DFT results

| Formula | Symmetry | Case | Method | Remark | Result | expt. |
|---|---|---|---|---|---|---|
| Ca2AgGa7(111) surface | P-4m2 | - | r²SCAN | - | vacuum work function 3.95 eV | - |
| Sc2Mo | P21/m | no spin | r²SCAN | - | ρ 4.98 g/cc; cohesive energy 4.37 eV atom⁻¹; DOS at the Fermi level 1.142 per eV per atom | - |
| zinc-blende CdTe | F-43m | - | HSE | - | theoretical electronic band gap 1.57 eV | band gap 1.44 eV |
| ThFe4Co | P-6m2 | (11-20) surface | r²SCAN | - | specific surface energy 1.95 J m⁻² | - |
| Gd3InO6 | R-3 | - | r²SCAN | - | ρ 7.53 g/cc; energy above the convex hull of competing phases 8 meV atom⁻¹; cohesive energy 6.39 eV atom⁻¹ | - |
| La2ZnO2 | I4/mmm | - | r²SCAN | - | volume per atom 21.9 Å^3/atom | - |
| ErZnGe | P63/mmc | - | r²SCAN | - | lowest energy change on exchanging the positions of two dissimilar atoms 1.19 eV | - |
| Ag3AsSe3 | R3c | - | r2SCAN+rVV10 | - | theoretical minimum vertical gap between the valence and conduction bands 1.35 eV | - |
| La4MgSi3O13 | P63 | - | r²SCAN | - | formation enthalpy -3.49 eV atom⁻¹ | - |
| Zr2Mn3Ni4 | C2/m | - | r²SCAN | the magnetic order is undecided | highest magnetic moment on any atom 3.11 μB; spontaneous magnetization 0.00 T; abs((N_↑ − N_↓)/(N_↑ + N_↓)) at EF 0.00 %; min(E_non-FM) − EFM -146 meV per magnetic atom | - |
| ScAsS | Pnma | neutral Sc vacancy (V_Sc), scandium-rich environment | r²SCAN | - | E_form 6.46 eV | - |
| Sc3Ge2(211) surface | P4/mbm | - | r²SCAN | - | vacuum work function 3.58 eV | - |
| RuAsTe | P21/c | neutral Te vacancy (V_Te) | r2SCAN+rVV10 | - | ΔM_tot per vacancy 0.00 μB | - |
| palmierite-type Sr3(PO4)2 | - | - | HSE | - | theoretical minimum vertical gap between the valence and conduction bands 7.62 eV; bandgap calculated with spin–orbit coupling (SOC) 7.44 eV | - |
| NaScP2S6(111) surface | Fdd2 | - | r²SCAN | - | specific surface energy 0.25 J m⁻² | - |
| MnFeGa | P63/mmc | - | r²SCAN | - | ρ 7.50 g/cc; energy above the convex hull of competing phases 72 meV atom⁻¹; cohesive energy 3.68 eV atom⁻¹; DOS at the Fermi level 0.22 per eV per atom | - |